Simulation summary

hexagonal diamond Si, at 8 GPa | HSE06 | calculated smallest direct gap 1.941 eV; vs expt.: Si (Fd-3m) at ambient pressure: smallest direct gap = 3.5 eV (298 K, at zone centre)
sinoite (Si2N2O), +3% uniaxial strain along [010] | PBEsol | calculated smallest direct gap 4.852 eV
C [#227], +0.8% uniaxial strain along [001] | GW (G0W0@PBE) | calculated smallest direct gap 7.278 eV; vs expt.: unstrained C (diamond, Fd-3m): smallest direct gap = 7.4 eV (300 K)
rock-salt CaS [Fm-3m], at 1 GPa | GW (G0W0@PBE) | calculated smallest direct gap 4.978 eV; vs expt.: CaS (NaCl structure, Fm-3m) at ambient pressure: smallest direct gap = 5.34 eV (2 K, at X)
BN [#42], at 1 GPa | HSE06@PBE | calculated smallest direct gap 5.905 eV; vs expt.: BN (hexagonal (h-BN), P63/mmc): smallest direct gap = 6.4 eV (film, 300 K, photocurrent spectroscopy)
rock-salt BaS, +1% biaxial strain in the (001) plane, other dimensions held | HSE06 | calculated smallest direct gap 3.252 eV; vs expt.: unstrained BaS (NaCl structure, Fm-3m): smallest direct gap = 3.94 eV (2 K, at X)
CuPt-ordered InAlP2 | HSE06@PBE | calculated smallest direct gap 2.387 eV; vs expt.: In0.5Al0.5P (zincblende random alloy, F-43m): smallest direct gap = 2.6 eV (film, low-temperature optical absorption)
zinc-blende GaAs [F-43m], -1.5% biaxial strain in the (001) plane | HSE06@PBE | calculated smallest direct gap 1.332 eV; vs expt.: unstrained GaAs (F-43m): band gap = 1.4 eV (300 K)
gallium aluminum phosphide (Ga2AlP3) [#119] | HSE06@PBE | calculated smallest direct gap 2.502 eV
AgNO3 [#167], on the lattice of NaNO3 | r2SCAN | calculated smallest direct gap 1.777 eV
3C-SiC, -3% uniaxial strain along [001] | GW (G0W0@LDA) | calculated smallest direct gap 5.648 eV; vs expt.: unstrained SiC (cubic, F-43m): smallest direct gap = 6.0 eV (300 K)
zinc oxide (ZnO) [#216] | revPBE+D3(BJ) | calculated smallest direct gap 0.792 eV; vs expt.: band gap = 3.27 eV (zinc blende)
hexagonal La2O3 [P-3m1], at 2 GPa | vdW-DF-cx | calculated smallest direct gap 3.921 eV; vs expt.: La2O3 (C-form, Ia-3): optical gap = 5.6 eV (film, onset of strong absorption, UV absorption edge)
cadmium magnesium nitride (CdMg2N2) [#164] | PBEsol | calculated smallest direct gap 0.834 eV
SnGeSSe [#160] | PBEsol | calculated smallest direct gap 0.152 eV
In3GaN4 [P-4m2] | B3LYP | calculated smallest direct gap 1.308 eV